Computed values

Calculations on Pb2PdLa [P4/mmm] with GGA-PBEsol yield an atomic volume of 25 Å³/atom.
With PET-OMAD-S (machine-learned potential), we obtain for AlInAsSb [P3m1] (remark: without LO-TO splitting) a highest phonon wavenumber at q = 0 (without LO–TO splitting) of 332 cm-1.
With GGA-PBEsol, we obtain for D022 hafnium trialuminide a resistivity ρ at 300 K of 10 μΩ cm.
With PET-OMAD-S (machine-learned potential), we obtain for antifluorite sodium telluride (6 GPa) an orientation-averaged phonon thermal conductivity at 300 K of 7.401 W m⁻¹ K⁻¹ and an isotropic average of the lattice thermal conductivity tensor at 300 K in the absence of isotopic disorder of 7.579 W m⁻¹ K⁻¹.
Calculations on rock salt magnesium sulphide [Fm-3m] (+2% biaxial strain in (001), no Poisson relaxation) with PET-OMat-S (machine-learned potential) yield an E_strained − E_unstrained of 7.309 meV per atom and an average in-plane stress (σxx + σyy)/2 (tensile > 0) of 3.166 GPa.
Calculations on CaZn5 [P6/mmm] with PET-OMat-S (machine-learned potential) yield an atomic volume of 18 Å³/atom.
With GGA-PBE, we obtain for InAlN2 [R3m] an electron effective mass m* of 0.14 m_0.
With GGA-PBE, we obtain for iridium dioxide [P4_2/mnm] an atomic volume of 11 Å³/atom. Measurements on it find a volume of 10.68 Å³/atom (diffraction).
Calculations on rock salt strontium sulphide [Fm-3m] with optB88-vdW yield an electron effective mass m* of 0.40 m_0.
With PET-OMAD-S (machine-learned potential), we obtain for Mo2VB6 [R-3m] an E_form of -0.5 eV per atom.
Calculations on rock salt barium monoxide (3 GPa) with GGA-PBEsol (remark: doubtful; without LO-TO splitting) yield a highest phonon wavenumber at q = 0 (without LO–TO splitting) of 101 cm-1. In experiments on BaO (Fm-3m) at ambient pressure, the highest zone-centre phonon is 146 cm⁻¹ (infrared TO mode).
Calculations on carbon [Fd-3m] (+0.8% strain applied along the [001] axis) with MEAM (force field) yield an atomic volume of 6 Å³/atom. When unstrained C (Fd-3m) is measured, the volume is 5.67 Å³/atom (293 K, diffraction).
Calculations on white tin (tin) (-2.4% biaxial strain in (001), no Poisson relaxation) with GFN1-xTB (tight binding) yield an E_strained − E_unstrained of 22.90 meV per atom and an average in-plane stress (σxx + σyy)/2 (tensile > 0) of -7.488 GPa.
With GGA-PBEsol, we obtain for NbIr [Pmma] (on the lattice of WIr) a mean NN distance of 2.687 Å and a mean Nb-site bond distance (CN = 12) of 2.757 Å.
Calculations on ZB indium(III) phosphide (3 GPa) with PET-MAD-S 1.6+D3(BJ) (machine-learned potential) yield an orientation-averaged phonon thermal conductivity at 300 K of 60.67 W m⁻¹ K⁻¹ and an isotropic average of the lattice thermal conductivity tensor at 300 K in the absence of isotopic disorder of 61.29 W m⁻¹ K⁻¹. Measurements on InP (zincblende, F-43m) find a thermal conductivity of 67 W/(m K) (300 K, n-type, 7e15 to 2e17 cm-3, macrocrystalline).
Calculations on NbRuN2 [P-6m2] with GGA-PBEsol yield an atomic volume of 10 Å³/atom.